First-principles data

compound  space group  system  method  remark  result  measured
ordered WS0.75Se1.25  P3m1  -  r²SCAN+rVV10+SOC  -  formation energy -0.72 eV per atom  -
La5Al  Cmmm  -  PET-OMat-S (machine-learned potential)  -  lowest optical phonon frequency at Γ (imaginary shown as negative) 42.17 cm^-1  -
Ta2HfAl9  Fmmm  -  PBEsol  -  average volume per atom 16.0 Å³/atom  -
Sc2AuAl3  Pmm2  -  PBEsol  -  density of states within about 0.2 eV of the Fermi energy 0.581 states/eV per atom; G_Hill 65.05 GPa; Young's modulus E in the Hill approximation 159.7 GPa; orientationally averaged unscreened plasma frequency 4.054 eV; (ρλ)_avg over directions 14.25 10⁻¹⁶ Ω m²; ν (Hill average) 0.228  -
Y2Au3Si  R-3m  -  r²SCAN+SOC  -  density of states within about 0.2 eV of the Fermi energy 0.511 states/eV per atom  -
Y2S2Te  P-3m1  -  optB88-vdW  -  calculated minimum direct band gap 2.005 eV  -
CuAu-ordered copper indium telluride  P-4m2  -  PBEsol  without LO-TO splitting  highest phonon wavenumber at q = 0 (without LO–TO splitting) 177 cm^-1  -
VTiCN  R3m  at 5 GPa  r2SCAN  -  lowest optical phonon frequency at Γ (imaginary shown as negative) 195.8 cm^-1  -
LuIr  P63/mmc  -1.2% uniaxial strain along [0001]  MACE-MPA-0 (machine-learned potential)  doubtful: it relaxed to a cell whose proportions differ from the given one's by over 8%  average volume per atom 21.7 Å³/atom  unstrained LuIr (Pm-3m): volume = 18.46 Å³/atom (diffraction)
TiPtRu2  P4/mmm  -  PET-OMat-S (machine-learned potential)  -  lowest optical phonon frequency at Γ (imaginary shown as negative) 108.5 cm^-1  -
Hf2TiVN2  Pm  -  SevenNet-l3i5 (machine-learned potential)  -  formation energy -1.14 eV per atom  -
tin(IV) sulfide  Fd-3m  -3.6% uniaxial strain along [001], other dimensions held  r2SCAN  -  lowest optical phonon frequency at Γ (imaginary shown as negative) 60.69 cm^-1  -
NbNO  I41md  -  PBEsol  doubtful: two programs disagree under PBEsol  κL,c(300 K) 4.244 W/(m·K)  -
ordered BaSn0.25Ge0.75O3  P1  -  MACE-MPA-0 (machine-learned potential)  -  average volume per atom 18.2 Å³/atom  -
PdNiIn2  Fm-3m  -  LDA (VWN)  -  density of states within about 0.2 eV of the Fermi energy 0.410 states/eV per atom; ⟨vF⟩ 8.559 10⁵ m/s  -
zinc silicate  I-42m  -  MACE-MPA-0 (machine-learned potential)  -  incompressibility 100 GPa  -
thionyl dichloride  P21/m  -  rVV10  -  average volume per atom 23.4 Å³/atom  -
TiTaGe  I4/mmm  -  HSE12+SOC  -  density of states within about 0.2 eV of the Fermi energy 0.370 states/eV per atom  -
MnPt7  Fm-3m  -  LDA  not the ground state  density of states within about 0.2 eV of the Fermi energy 1.333 states/eV per atom; spin polarisation in the vicinity of the Fermi level 9.36 %; largest atomic spin magnetic moment 3.728 Bohr magnetons  -
Ca2FeAgO6  R-3  on the lattice of Sr2FeAgO6  PBEsol+SOC  -  magnetic moment 0.34 μB per atom  -
CuGa3Bi2Te2  P-4m2  -  PBEsol  without LO-TO splitting  highest phonon wavenumber at q = 0 (without LO–TO splitting) 207 cm^-1  -
TaGaAl2  I4/mmm  -  SCAN  -  average volume per atom 15.5 Å³/atom  -
CsCl-type RhIn  Pm-3m  -1.6% biaxial strain in the (110) plane  LDA  without LO-TO splitting  highest phonon wavenumber at q = 0 (without LO–TO splitting) 210 cm^-1  -
MoPt2Cu  Pmmm  -  PBEsol  -  formation energy -0.24 eV per atom  -